First-principles data

In the lab, unstrained UAl2 (Fd-3m) shows a band gap of 0 eV (a metal, no gap). According to optB88-vdW, UAl2 (Fd-3m) (+3% uniaxial strain along [001]) has a calculated band gap of 0.00 eV.

At the PET-OMat-S (machine-learned potential) level, orthorhombic Tl2SbBi (Ima2, No. 46) shows a max. Γ phonon freq. (computed cell) of 124.4 cm^-1 and an E − E(P-4m2 ordering) of 0.649 meV/atom.

According to PBEsol, rhombohedral Ti8SiC3 (R-3m, No. 166) has a power reflection coefficient at 589 nm of 45.83 %, a refractive index n (λ = 589 nm) of 2.809, a refractive index n (λ = 193 nm) of 1.311 and an extinction coefficient k at 193 nm of 2.383.

At the PBEsol level, orthorhombic VWAs2 (Pmc21, No. 26) (remark: without LO-TO splitting) shows a maximum zone-center phonon frequency (no LO-TO splitting) of 328 cm^-1.

As measured, Fe2C (χ, C2/c) has a saturation moment per atom of 1.17 μB. According to LDA, tetragonal Fe2C (I4/mcm, No. 140) has a total magnetic moment per atom of 0.81 μB/atom.

According to HSE06, tetragonal TiMo8 (I4/mmm, No. 139) has a volume per atom of 15.4 Å3/atom.

At the PBEsol level, a sheet of TaSSe (remark: without LO-TO splitting) shows a maximum zone-center phonon frequency (no LO-TO splitting) of 364 cm^-1.

At the LDA level, orthorhombic Ti2VSi3 (Amm2, No. 38) shows a volume per atom of 13.3 Å3/atom.

At the PBEsol level, PbCu3O2Se2 (Fmm2) (remark: without LO-TO splitting) shows a maximum zone-center phonon frequency (no LO-TO splitting) of 631 cm^-1.

According to rVV10, orthorhombic GeH3Cl (Cmc21, No. 36) (under 1 GPa) (remark: doubtful) has a hole effective mass (harmonic mean over directions) of 1.167 m_e.

At the HSE06 level, CuAgAl2Te4 (Ama2) shows a calculated band gap of 0.28 eV.

In the lab, unstrained SrO (NaCl structure, Fm-3m) shows a smallest direct gap of 5.79 eV (2 K, at X). At the PBEsol level, NaCl-type SrO (biaxial ε_∥ = +2%, (110) plane) shows a calculated direct band gap of 3.265 eV.

At the LDA level, PoSe2 (R-3m) shows a volume per atom of 27.9 Å3/atom.

At the rVV10 level, monoclinic Hf2Zr2Se7Te (Cm, No. 8) (under 6 GPa) shows a density of states within about 0.4 eV of the Fermi energy of 0.203 states/eV per atom.

When unstrained CaAl2S4 (Fddd) is measured, the band gap is 4.63 eV (single crystal, 300 K, optical energy gap). At the HSEsol level, CaAl2S4 (I422) (-1.6% uniaxial strain along [100]) shows a calculated direct band gap of 4.643 eV.

According to rigid-ion Morse (force field), anatase-type ZrO2 (I41/amd, No. 141) has an energy difference ΔE with respect to the Pca21 phase of 48.39 meV/atom.